Simulation summary

CuNiLa<sub>2</sub>Si<sub>4</sub> (No. 38), +2.4% biaxial strain in the (001) plane / r2SCAN meta-GGA / cell parameter a 4.200 Å / cell length b 4.352 Å / c lattice constant 16.50 Å / calculated density 5.644 g/cc / average nearest-neighbor distance 2.558 Å / minimum first-shell coordination distance d<sub>min</sub> of Cu 2.369 Å
Al<sub>3</sub>PtNb<sub>2</sub> (No. 194) / SevenNet-l3i5 (machine-learned potential) / lowest optical phonon frequency at Γ (imaginary shown as negative) 71.19 1/cm
Al<sub>3</sub>VZr<sub>2</sub> (No. 166), no spin / DFT (PBEsol) / average DOS within approximately ±0.4 eV of the Fermi level 0.905 states/eV per atom / energy relative to the ferromagnetically initialized configuration 0.00 meV per V atom
WCr<sub>3</sub>B<sub>4</sub> (No. 7) / r2SCAN meta-GGA / cell parameter a 4.200 Å / cell length b 4.200 Å / c lattice constant 8.277 Å / calculated density 9.008 g/cc / average nearest-neighbor distance 1.989 Å / angle β between the conventional lattice vectors a and c 104.7 °
TaRbP<sub>2</sub>O<sub>8</sub> (No. 12) / PET-OMAD-S (machine-learned potential) / mean atomic volume 16.1 Å³ per atom
InAl<sub>3</sub>Y<sub>2</sub>N<sub>6</sub> (No. 1) / PET-OMAD-S (machine-learned potential) / formation energy per atom -1.18 eV/atom
In<sub>3</sub>AlRh<sub>2</sub>Co<sub>2</sub>Fe<sub>4</sub>Hf<sub>4</sub> (No. 42) / r2SCAN meta-GGA / formation energy per atom -0.28 eV/atom
americium (No. 139) / PBEsol+SOC / average DOS within approximately ±0.4 eV of the Fermi level 2.382 states/eV per atom / largest atomic spin magnetic moment 5.663 Bohr magnetons / largest absolute orbital contribution to an atom's magnetic moment 0.627 Bohr magnetons
AlBiCl<sub>6</sub> (No. 148) / r2SCAN meta-GGA / lowest photon energy hν with α ≥ 10 μm⁻¹ 3.901 eV / R(589 nm) 14.37 % / n(589 nm) 2.221 / imaginary part of the refractive index at 589 nm 0.000 / n(193 nm) 1.278
SnHfPb<sub>2</sub>O<sub>6</sub> (No. 123) / rSCAN (remark: doubtful) / hole conductivity effective mass (directional harmonic mean) 1.635 m_e
MnBa<sub>2</sub>P<sub>2</sub>O<sub>8</sub> (No. 12), -1.6% biaxial strain in the (001) plane / HSE06 hybrid DFT / d<sub>max</sub> from O to its first coordination shell 1.548 Å / relative change in the (001) interplanar spacing 1.210 %
CuFeAg<sub>2</sub>P<sub>2</sub>O<sub>8</sub> (No. 81), +1.5% uniaxial strain along [001] / r2SCAN meta-GGA / cell parameter a 5.513 Å / c lattice constant 6.179 Å / calculated density 4.642 g/cc / average nearest-neighbor distance 1.725 Å / minimum first-shell coordination distance d<sub>min</sub> of Fe 1.967 Å / d<sub>max</sub> from Fe to its first coordination shell 1.967 Å
sulfur dioxide (No. 41), at 0.5 GPa / r²SCAN+D3(BJ) / calculated lowest direct bandgap 3.567 eV
Bi<sub>2</sub>BaO<sub>4</sub> (No. 166) / vdW-DF2 / mean atomic volume 22.4 Å³ per atom
Pt<sub>7</sub>Au<sub>2</sub> (No. 162) / MACE-MPA-0 (machine-learned potential) / bulk modulus K 219 GPa
HgAg<sub>2</sub>SiSeTe<sub>3</sub> (No. 1) / DFT-LDA (remark: doubtful: it includes the strain energy of another functional's geometry) / formation energy per atom 0.01 eV/atom
NiZr<sub>2</sub>HfSi<sub>4</sub> (No. 6) / MACE-MPA-0 (machine-learned potential) / VRH shear modulus G 54.22 GPa / polycrystalline Young's modulus (Hill) 142.6 GPa / ν<sub>VRH</sub> 0.315 / polycrystalline longitudinal sound velocity 5.449 km s⁻¹ / polycrystalline transverse sound velocity 2.830 km s⁻¹ / elastic Debye temperature θ<sub>D</sub> 371.8 K
InFe<sub>6</sub>Ge (No. 123) / DFT (PBEsol) / formation energy per atom 0.01 eV/atom
SrB2S4 (Cccm) / r2SCAN meta-GGA / calculated density 2.872 g/cc / average nearest-neighbor distance 2.094 Å / cell parameter a 5.199 Å / cell length b 10.27 Å / c lattice constant 10.29 Å / minimum distance from Sr to any other atom 3.088 Å
V2MoTe6 (P-6m2) / r²SCAN+rVV10 / formation energy per atom -0.36 eV/atom
FeCoPtAu5 (Pmm2) / HSE06 hybrid DFT / magnetization M 0.75 Bohr magnetons per atom
V<sub>2</sub>HgCdO<sub>6</sub> (No. 1) / DFT (PBEsol) / total energy with respect to the P1 configuration with 100% unlike-atom pairs 26.01 meV atom⁻¹
Co<sub>4</sub>PtFeMn<sub>4</sub> (No. 99) / AM05 / calculated VBM–CBM gap 0.00 eV
krypton (No. 194) / HSE06+D3 / calculated lowest direct bandgap 8.643 eV / hole conductivity effective mass (directional harmonic mean) 3.141 m_e / VRH shear modulus G 0.86 GPa / polycrystalline Young's modulus (Hill) 2.16 GPa / c<sub>11</sub> 2.75 GPa / c<sub>12</sub> 1.10 GPa [lab value: Kr (solid, Fm-3m): band gap = 11.6 eV (single crystal)]
Rh<sub>3</sub>Cr<sub>2</sub> (No. 139), +2.25% shear strain between [110] and [001] / r2SCAN meta-GGA / average DOS within approximately ±0.2 eV of the Fermi level 0.921 states/eV per atom / energy difference ΔE with respect to the unstrained lattice 3.428 meV atom⁻¹ / shear stress σ<sub>s</sub> 3.768 GPa
magnesium cyanamide (No. 166), -3% uniaxial strain along [0001] / rev-vdW-DF2 / calculated VBM–CBM gap 3.96 eV
Nb4Au (Fmmm), -2.4% uniaxial strain along [001] / DFT (PBEsol) / mean atomic volume 17.2 Å³ per atom
ZrSiC<sub>2</sub> (No. 115) / RPA@r²SCAN / formation energy per atom 0.03 eV/atom
Pb<sub>3</sub>Se<sub>4</sub> (No. 12) / r2SCAN meta-GGA / mean atomic volume 30.5 Å³ per atom
gallium niobate (No. 12), -0.75% uniaxial strain along [100] / r2SCAN meta-GGA / mean atomic volume 12.5 Å³ per atom [lab value: unstrained GaNbO4 (C2): volume = 12.59 Å³/atom (diffraction)]
Pd<sub>4</sub>Pt<sub>2</sub>NbZr (No. 123) / TM / R(589 nm) 61.77 % / n(589 nm) 5.131 / imaginary part of the refractive index at 589 nm 4.011 / n(193 nm) 1.113 / imaginary part of the refractive index at 193 nm 2.013
AuGeSb (F-43m) / r²SCAN-L / average DOS within approximately ±0.2 eV of the Fermi level 0.279 states/eV per atom / Fermi velocity averaged over the Fermi surface 7.328 10⁵ m/s